Calculated properties

Within PBEsol+SOC, Bi substituting for Mg in MgTe (space group F-43m) (1 in 16) is found to have a computed widest DOS gap near the Fermi level E$_{F}$ of 1.283 eV and a computed E$_{gap}$ (HOMO-LUMO) of 0.039 eV. In experiments on undoped MgTe (F-43m), the band gap is 3.6 eV.
A magnesium atom occupying a zinc lattice site in AlZnY$_{2}$ (space group Fm-3m) (substitution level 1/8) was studied in PBEsol, where its substitutional energy equals 0.30 eV.
Within HSE06, Pb substituting for Al in In3Ga2AlAs6 (space group Pm) (1 in 4) (remark: doubtful: it includes the strain energy of another functional's geometry) is found to have a substitutional energy of 2.26 eV.
Within LDA, the neutral rhodium vacancy (site 2 of 3) in Al$_{6}$NiRh$_{3}$ (space group P3m1) (relative to the pure elements, supercell of 30 atoms) (remark: doubtful: it includes the strain energy of another functional's geometry) is found to have an E$_{f}$ of 2.38 eV.
Sn$_{4}$Zn$_{4}$CaBa$_{3}$ (space group C2/m) was studied in PBEsol (remark: doubtful: the cell and its end members may not have kept one structure), where its BaZnSn–CaZnSn mixing energy (P63/mmc endmembers as reference) equals 14.25 meV atom⁻¹.
Within HSE06, InZnBa$_{2}$ (space group Fm-3m) is found to have a computed energy gap of 0.00 eV.
Within SOGGA11, SnPdU (space group P6$_{3}$/mmc) is found to have an electronic DOS in a window of about ±0.4 eV centered on the Fermi energy of 1.628 states/eV per atom, a spin polarisation near the Fermi level of 34.10 % and a largest on-site spin moment of 2.146 Bohr magnetons. In experiments on SnPdU (antiferromagnetic phase, P63mc), the ordered moment is 2 μB (for U).
The (100) surface of La2Rh2In (space group P4/mbm) (3.8 Å film) was studied in HSE12 (remark: doubtful: it includes the strain energy of another functional's geometry), where its surface energy γ equals 0.98 J/m^2.
Rb$_{2}$PoBr$_{6}$ (111) (space group Fm-3m) (6.2 Å thick film) was studied in TASK, where its ionization energy equals 6.80 eV.
Within HSE06, the (100) surface of Sc2Al3Ge2 (space group C2/m) (14.4 Å film) is found to have a computed energy gap of 0.00 eV.
Within r2SCAN, a neutral O vacancy (site 4 of 4) in YScGe2O7 (space group C2) (33-atom cell) is found to have a computed widest DOS gap near the Fermi level E$_{F}$ of 3.729 eV and a computed E$_{gap}$ (HOMO-LUMO) of 3.729 eV.
Within HSE06, an iron atom occupying a gold lattice site in Au$_{2}$Nb (space group P6/mmm) (substitution level 1/18) is found to have a substitutional energy of 0.56 eV.
A calcium atom occupying a ruthenium lattice site in ruthenium diboride (space group Pmmn) (substitution level 1/8) was studied in LDA (remark: doubtful: it includes the strain energy of another functional's geometry), where its substitutional energy equals 4.24 eV.
S substituting for O (6-fold site) in Ba2EuTaO6 (space group I4/m) (1 in 18) was studied in r2SCAN (remark: doubtful: the run may have ended in a false, metastable or unconverged electronic or spin state), where its electronic DOS in a window of about ±0.4 eV centered on the Fermi energy equals 0.300 states/eV per atom and its largest on-site spin moment equals 6.099 Bohr magnetons.
Al$_{2}$Lu$_{5}$YN$_{2}$ (space group I4/mmm) was studied in PBEsol, where its formation energy per atom equals -0.99 eV/atom.
A selenium atom occupying a sulfur lattice site (next to 1 In, 2 Mg and 1 Sc) in InScMgS$_{4}$ (space group Imma) (substitution level 1/16) was studied in PET-OMat-S (machine-learned potential), where its substitutional energy equals 0.36 eV.
RhRuMgSi (110) (space group F-43m) (10.5 Å thick film) was studied in SevenNet-l3i5 (machine-learned potential), where its surface energy γ equals 1.55 J/m^2.
An iron atom occupying a copper lattice site in Al$_{4}$CuMo (space group P4/mmm) (substitution level 1/4) was studied in HSE06, where its substitutional energy equals 0.92 eV.
Al$_{2}$La$_{4}$O (space group I4/mmm) was studied in HISS, where its electronic DOS in a window of about ±0.4 eV centered on the Fermi energy equals 0.568 states/eV per atom.
A ruthenium atom occupying a titanium lattice site in tetragonal lead titanium oxide (substitution level 1/8) was studied in HSE06, where its computed widest DOS gap near the Fermi level E$_{F}$ equals 2.113 eV, its computed E$_{gap}$ (HOMO-LUMO) equals 2.113 eV, its total spin moment per cell equals 2 Bohr magnetons and its largest on-site spin moment equals 1.131 Bohr magnetons.
PtCs$_{4}$O$_{4}$ (space group C2/m) was studied in PBEsol, where its softest optical mode frequency at q = 0 (negative if unstable) equals 53.64 cm⁻¹.
Within PBEsol, a neutral Mo vacancy (site 1 of 2) in NbWMo2C2 (space group P21) (24-atom cell, from the pure elements) is found to have an E$_{f}$ of 3.41 eV.
Within SOGGA, D019 InTi$_{3}$ is found to have an electronic DOS in a window of about ±0.4 eV centered on the Fermi energy of 1.227 states/eV per atom.
A 2D form of ScGeTe$_{4}$ (space group Cmc2$_{1}$) (2 layers thick) was studied in SOGGA, where its work function φ equals 4.88 eV.
A neutral zinc self-interstitial in In$_{5}$Zn$_{2}$Zr$_{4}$ (space group P2/m) (supercell of 33 atoms) was studied in r2SCAN, where its maximum atomic displacement in the host lattice equals 0.321 Å.
Within LDA, a tin atom occupying a silicon lattice site in Au$_{2}$ScMgSi$_{2}$ (space group Amm2) (substitution level 1/8) (remark: doubtful: it includes the strain energy of another functional's geometry) is found to have a substitutional energy of 0.64 eV.
Within r2SCAN, a mercury atom occupying an indium lattice site in InAu$_{5}$ (space group P4/mmm) (substitution level 1/4) is found to have an a-axis length of 3.621 Å, a c-axis lattice parameter of 8.469 Å, an average distance from the dopant site to its 10 nearest neighbors of 2.926 Å and a relative variation of the volume per atom of 0.228 %.
Neutral selenium on the tellurium site (site 3 of 3) in Zn$_{3}$MgSeTe$_{3}$ (space group R3m) (supercell of 32 atoms) was studied in r2SCAN, where its average displacement of first-nearest-neighbor atoms away from the defect site equals -0.125 Å and its maximum atomic displacement in the host lattice equals 0.177 Å.
The (001) surface of Ir2Ni (space group Pnma) (15.8 Å film) was studied in LDA, where its work function φ equals 5.40 eV.
Within HSEsol, a nickel atom occupying a manganese lattice site in tetragonal manganese mononitride (substitution level 1/16) (remark: doubtful) is found to have a total spin moment per cell of 2.251 Bohr magnetons.
Within HSE12s, InAg$_{2}$Au$_{6}$ (010) (space group C2/m) (8.3 Å thick film) (remark: doubtful) is found to have an electronic DOS in a window of about ±0.2 eV centered on the Fermi energy of 0.289 states/eV per atom.
Within HSE06, Nb$_{2}$Ti$_{2}$CN$_{3}$ (110) (space group P4mm) (4.3 Å thick film) is found to have a computed energy gap of 0.00 eV.